{"compound": "SrEuO₂", "space_group": "P2/m", "method": "HSE06 hybrid DFT", "magnetic moment per atom [μB/atom]": 1.75}
{"compound": "CrCaLiF₆", "space_group": "P3̄1c", "method": "r2SCAN meta-GGA", "magnetic moment per atom [μB/atom]": 0.33}
{"compound": "VFeBa₂O₆", "space_group": "Pmm2", "method": "r2SCAN meta-GGA", "magnetic moment per atom [μB/atom]": 0.46}
{"compound": "FeAg", "space_group": "R-3m", "system": "+1.6% biaxial strain in the (10-10) plane", "method": "r2SCAN meta-GGA", "magnetic moment per atom [μB/atom]": 1.50}
{"compound": "CdMnTe2", "space_group": "Cmmm", "system": "+2% biaxial strain in the (100) plane", "method": "PBE+rVV10L+U", "magnetic moment per atom [μB/atom]": 0.00}
{"compound": "CrInO₃", "space_group": "R3c", "system": "(112̄0) in-plane biaxial strain of +2%", "method": "HSE06 hybrid DFT", "magnetic moment per atom [μB/atom]": 0.60}
{"compound": "FeMg₆LiO₈", "space_group": "P4/mmm", "method": "DFT (PBE)", "magnetic moment per atom [μB/atom]": 0.22}
{"compound": "CrScH₂", "space_group": "Pmmm", "method": "r2SCAN meta-GGA", "magnetic moment per atom [μB/atom]": 0.59}
{"compound": "FeNi", "space_group": "Pm3̄m", "experiment": "Fe0.5Ni0.5 (alloy, Fm-3m): saturation moment per atom 1.69 μB (experimental value quoted from Swartzendruber et al.)", "method": "LDA (VWN)", "magnetic moment per atom [μB/atom]": 1.67}
{"compound": "Ni₅Gd", "space_group": "P6/mmm", "experiment": "saturation moment per atom 1.02 μB (CaCu5 type)", "method": "TPSS", "magnetic moment per atom [μB/atom]": 1.42}
{"compound": "Pt₄CoFe₃", "space_group": "C2/m", "system": "[001] axis strained by +1%, remaining dimensions unchanged", "method": "DFT (PBEsol)", "magnetic moment per atom [μB/atom]": 1.55}
{"compound": "γ-HMnO₂", "space_group": "P2₁/c", "system": "+1.5% [100]/[010] shear strain", "method": "DFT (PBEsol)", "magnetic moment per atom [μB/atom]": 0.00}
{"compound": "MnSrSbF", "space_group": "P4/nmm", "system": "(001) in-plane biaxial strain of +0.75%", "method": "DFT (PBE)", "magnetic moment per atom [μB/atom]": 0.00}
{"compound": "VSn2", "space_group": "P6422", "method": "DFT (PBEsol)", "magnetic moment per atom [μB/atom]": 0.16}
{"compound": "PtVSi", "space_group": "F4̄3m", "method": "DFT-LDA", "magnetic moment per atom [μB/atom]": 0.32}
{"compound": "TiAu2", "space_group": "I4/mmm", "system": "-0.8% biaxial strain in the (001) plane", "method": "DFT (PBE)", "magnetic moment per atom [μB/atom]": 0.12}